DFT results

| crystal | symmetry | system | functional | remark | result | observed |
|---|---|---|---|---|---|---|
| Hf₂W₂AlC₃ | No. 164 | - | DFT-r2SCAN | - | a 3.201 angstrom; unit-cell parameter c 23.83 angstrom; crystal density 12.37 g/cm³; avg. NN distance r_NN 2.272 angstrom; shortest C–neighbor distance in the first coordination shell 2.100 angstrom; largest C–ligand distance in the first coordination shell 2.335 angstrom | - |
| ThO₂ | No. 62 | - | DFT-r2SCAN | - | a 6.156 angstrom; cell length b 3.764 angstrom; unit-cell parameter c 7.110 angstrom; crystal density 10.64 g/cm³; avg. NN distance r_NN 2.335 angstrom | ThO2 (face-centered cubic, Fm-3m): density = 10 g/cm³ (298 K, x-ray) |
| AgCuAl₂ | No. 25 | - | DFT-r2SCAN | - | a 2.864 angstrom; cell length b 4.216 angstrom; unit-cell parameter c 4.920 angstrom; crystal density 6.299 g/cm³; avg. NN distance r_NN 2.657 angstrom; shortest Ag–neighbor distance in the first coordination shell 2.697 angstrom | - |
| Cd3ZnS3Se | Pm | +2.25% uniaxial strain along [010] | DFT-r2SCAN | - | a 6.685 angstrom; cell length b 4.212 angstrom; unit-cell parameter c 7.068 angstrom; crystal density 4.821 g/cm³; avg. NN distance r_NN 2.460 angstrom; shortest Cd–neighbor distance in the first coordination shell 2.538 angstrom | - |
| Fe₂PBi | No. 187 | at 2.5 GPa | DFT-PBE | doubtful | a 3.280 angstrom; unit-cell parameter c 6.596 angstrom; crystal density 9.501 g/cm³; shortest Bi–neighbor distance in the first coordination shell 2.780 angstrom; largest Bi–ligand distance in the first coordination shell 2.780 angstrom; change in cell volume -2.531 % | - |
| cubic KCrF₃ | - | - | DFT-PBEsol | - | a 4.123 angstrom; crystal density 3.508 g/cm³; avg. NN distance r_NN 2.232 angstrom | - |
| BiTe | No. 225 | - | DFT-PBE | - | a 6.505 angstrom; crystal density 8.122 g/cm³; avg. NN distance r_NN 3.253 angstrom; shortest Bi–neighbor distance in the first coordination shell 3.253 angstrom; largest Bi–ligand distance in the first coordination shell 3.253 angstrom | a = 6.47 Å (halite, 298 K); BiTe (tsumoite, hexagonal, P-3m1): density = 8.16 g/cm³ |
| KAuO₂ | No. 63 | - | DFT-PBE | - | a 4.516 angstrom; cell length b 12.02 angstrom; unit-cell parameter c 6.071 angstrom; crystal density 5.404 g/cm³; avg. NN distance r_NN 2.198 angstrom; shortest K–neighbor distance in the first coordination shell 2.715 angstrom | KAuO2 (Pmmm): density = 7.06 g/cm³ (X-ray powder diffraction) |
| ordered Mg₀.₅Cd₀.₅Te | No. 115 | -1.2% uniaxial strain along [001] | DFT-PBEsol | - | a 4.605 angstrom; unit-cell parameter c 6.360 angstrom; crystal density 4.826 g/cm³; avg. NN distance r_NN 2.790 angstrom; shortest Cd–neighbor distance in the first coordination shell 2.813 angstrom; largest Cd–ligand distance in the first coordination shell 2.813 angstrom | - |
| Rh3Pb2Se2 | R-3m | - | DFT-r2SCAN | - | a 5.776 angstrom; unit-cell parameter c 14.63 angstrom; crystal density 10.39 g/cm³; avg. NN distance r_NN 2.568 angstrom | a = 5.724 Å (X-ray diffraction), density = 10.63 g/cm³ (directly measured, not X-ray) |
| ZrMoC₂ | No. 123 | +0.75% biaxial strain in the (001) plane | DFT-r2SCAN | - | a 3.236 angstrom; unit-cell parameter c 4.478 angstrom; crystal density 7.480 g/cm³; avg. NN distance r_NN 2.239 angstrom; shortest C–neighbor distance in the first coordination shell 2.239 angstrom; largest C–ligand distance in the first coordination shell 2.288 angstrom | - |
| Na2BiSbO6 | R3 | +1% biaxial strain in the (0001) plane | DFT-PBE | - | a 5.589 angstrom; unit-cell parameter c 16.16 angstrom; crystal density 5.388 g/cm³; avg. NN distance r_NN 2.118 angstrom; shortest Bi–neighbor distance in the first coordination shell 2.143 angstrom; largest Bi–ligand distance in the first coordination shell 2.178 angstrom | - |